Calculated properties

Q: What does DFT-PBEsol give for Ag₂MgSe₃SnTe (space group Cm, #8)?
A: The E_mix (ref. MgAg₂SnTe₄ and MgAg₂SnSe₄, both I4̄2m) is 5.313 meV atom⁻¹.

When undoped BiTaO4 (P-1) is measured, the band gap is 3.06 eV (powder, UV-vis diffuse reflectance).
Q: What does DFT-HSE06 give for Cd substituting for Bi (site 1 of 2) in BiTaO4 (space group P-1) (1 in 4)?
A: The computed widest gap in the density of states around E_F is 3.017 eV, the computed energy of the lowest unoccupied state relative to the highest occupied state is 0.770 eV, the total spin moment per cell is 1 μB and the maximum site-projected spin moment is 0.227 μB.

Task: estimate the PBEsol+D3 result for the (010) surface of indium aluminum arsenide (InAl₂As₃) (space group Pmn2₁, #31) (film thickness 12.4 Å) (remark: doubtful: it includes the strain energy of another functional's geometry).
Answer: γ_surf 0.74 J m⁻²

Task: estimate the DFT-HSE06 result for Co₃Ge₃PdSi (space group Cm, #8) (remark: doubtful: it includes the strain energy of another functional's geometry).
Answer: formation energy from the elements -0.06 eV per atom

Q: What does DFT (LDA) give for Sr₂CuAgZn intermetallic (space group Cm, #8) (remark: doubtful: it includes the strain energy of another functional's geometry)?
A: The E_mix (ref. Sr₂Cu₂Zn and Sr₂Ag₂Zn, both Immm) is 7.058 meV atom⁻¹.

Q: What does rVV10 give for I substituting for Br (site 1 of 2) in SbBrCl3 (space group P1) (1 in 6)?
A: The computed widest gap in the density of states around E_F is 2.112 eV and the computed energy of the lowest unoccupied state relative to the highest occupied state is 0.687 eV.

Q: What does DFT-HSE06 give for As₂Ga₃InP₂ (space group Cm, #8)?
A: The formation energy from the elements is -0.42 eV per atom.

Q: What does DFT-PBEsol give for gallium at the aluminum position (Ga(Al)) in Sc₉ZrAl₂ intermetallic (space group P4/mmm, #123) (on 1 of 4 sublattice sites)?
A: The electronic DOS in a window of about ±0.4 eV centered on the Fermi energy is 1.288 states/eV per atom.

When CdS (phase not stated) is measured, the ionisation energy is 7.26 eV (photothreshold).
Task: estimate the DFT-HSE06 result for the cadmium(II) sulfide(112̄0) surface (space group R3m, #160) (film thickness 10.3 Å).
Answer: ionisation energy 6.60 eV

Task: estimate the DFT-r2SCAN result for MoPt₃ intermetallic (space group P6₃/mmc, #194).
Answer: bulk modulus B_0 285 GPa

Q: What does DFT-HSE06 give for the HgPSbSn₃(010) surface (space group P2₁/m, #11) (film thickness 4.0 Å) (remark: doubtful: this k-mesh is coarse for a metal)?
A: The conduction band minimum below the vacuum level is 4.23 eV.

Task: estimate the PET-OMat-S (machine-learned potential) result for iridium platinum palladium germanide (IrPtPd₄Ge₈) (space group P1̄, #2).
Answer: modulus of rigidity (Hill average) 46.51 GPa, Young's modulus (Voigt–Reuss–Hill average) 122.8 GPa, maximum zone-centre vibrational frequency of the computational cell 236.5 cm^-1, E_mix (ref. PtPd₂Ge₄ and IrPd₂Ge₄, both C2/m) -0.194 meV atom⁻¹, Hill-averaged Poisson ratio 0.320 and longitudinal sound speed in the polycrystalline material 4.299 km s⁻¹

Q: What does DFT-PBEsol give for the (110) surface of TiRhCoZn intermetallic (space group F4̄3m, #216) (film thickness 10.4 Å)?
A: The γ_surf is 2.37 J m⁻².

Q: What does HISS give for a neutral F vacancy in AgTeF6 (space group Fm-3m) (32-atom cell)?
A: The electronic DOS in a window of about ±0.4 eV centered on the Fermi energy is 0.134 states/eV per atom.

Task: estimate the rev-vdW-DF2 result for Cl₄N₆SSe₃V₂ (space group P1, #1).
Answer: formation energy from the elements -0.24 eV per atom

Task: estimate the DFT-HSE06 result for calcium rhodium gallium germanide (Ca₃RhGa₃Ge₂) (space group P6̄2m, #189).
Answer: electronic DOS in a window of about ±0.4 eV centered on the Fermi energy 0.395 states/eV per atom

Task: estimate the r2SCAN+SOC result for gallium at the boron position (Ga(B)) in yttrium boride (YB) (space group R3̄m, #166) (on 1 of 14 sublattice sites).
Answer: electronic DOS in a window of about ±0.4 eV centered on the Fermi energy 0.692 states/eV per atom

Q: What does DFT-PBEsol give for zirconium titanium niobium germanide (ZrTiNb₂Ge₂) (space group Fmm2, #42)?
A: The electronic DOS in a window of about ±0.4 eV centered on the Fermi energy is 0.555 states/eV per atom.

Q: What does DFT-PBEsol give for the (101̄0) surface of WCo₅ intermetallic (space group P6̄2m, #189) (film thickness 15.1 Å)?
A: The work function φ is 4.61 eV.

Q: What does DFT-HSE06 give for YSeS (space group P1)?
A: The computed bandgap energy is 2.60 eV.

Q: What does DFT-PBEsol give for molybdenum boride (Mo₃B₂) (space group P4/mbm, #127)?
A: The electronic DOS in a window of about ±0.4 eV centered on the Fermi energy is 0.527 states/eV per atom.

Q: What does N12 give for Ge₆Mo₅Si₆W (space group Amm2, #38) (remark: doubtful: it includes the strain energy of another functional's geometry)?
A: The E_mix (ref. WGeSi and MoGeSi, both Fmm2) is -1.132 meV atom⁻¹.

Q: What does rVV10 give for TaMo3Se6Te2 (space group P3m1)?
A: The electronic DOS in a window of about ±0.4 eV centered on the Fermi energy is 0.282 states/eV per atom, the spin polarization ratio near the Fermi energy is -1.10 % and the maximum site-projected spin moment is 0.151 μB.

Task: estimate the DD-RSH-CAM result for a neutral native silicon interstitial (Siᵢ) in O₈Si₃Ti (space group P3, #143) (36 atoms per supercell).
Answer: computed energy of the lowest unoccupied state relative to the highest occupied state 4.607 eV

Q: What does HISS give for the magnesium pyrovanadate(110) surface (space group C2/m, #12) (film thickness 5.0 Å)?
A: The computed bandgap energy is 5.32 eV.

Q: What does DFT-r2SCAN give for tellurium at the selenium position (Te(Se)) in PbSSeSn (space group P2₁/m, #11) (on 1 of 8 sublattice sites) (remark: doubtful: the cells may differ in a second way, such as a distortion that only some of them made, so their differences needn't come from the stated change)?
A: The substitutional energy is 0.43 eV.

Task: estimate the DFT (LDA) result for the (010) surface of rubidium potassium carbide (RbKC₂) (space group Pnma, #62) (film thickness 14.3 Å) (remark: doubtful: it includes the strain energy of another functional's geometry).
Answer: γ_surf 0.31 J m⁻²

Task: estimate the rev-vdW-DF2 result for a neutral tin vacancy defect (v(Sn)) in Sr₃RhIn₃Sn₂ intermetallic (space group P31m, #157) (27 atoms per supercell) (remark: doubtful: the average over energy may be far from the value at the Fermi level itself, and can even change the other way).
Answer: electronic DOS in a window of about ±0.4 eV centered on the Fermi energy 0.564 states/eV per atom

Task: estimate the DFT-r2SCAN result for a neutral cesium vacancy defect (v(Cs)) in cesium palladium telluride (CsPdTe) (space group C2/m, #12) (36 atoms per supercell).
Answer: maximum atomic displacement in the host lattice 0.299 Å

Q: What does rMS-RPBEl give for a neutral bismuth vacancy defect (v(Bi)) in bismuth monophosphide (space group P2/m, #10) (32 atoms per supercell)?
A: The electronic DOS in a window of about ±0.4 eV centered on the Fermi energy is 0.280 states/eV per atom.

Q: What does DFT-r2SCAN give for magnesium at the bismuth position (Mg(Bi)) in zircon-type bismuth orthovanadate (on 1 of 6 sublattice sites)?
A: The substitutional energy is -0.56 eV.

Q: What does DFT (LDA) give for a neutral silicon-on-iridium antisite (Si(Ir)) in iridium rhodium zinc silicide (IrRhZnSi) (space group F4̄3m, #216) (64-site supercell, all Δμ = 0 relative to the elemental phases) (remark: doubtful: it includes the strain energy of another functional's geometry)?
A: The ΔE_f is 2.38 eV.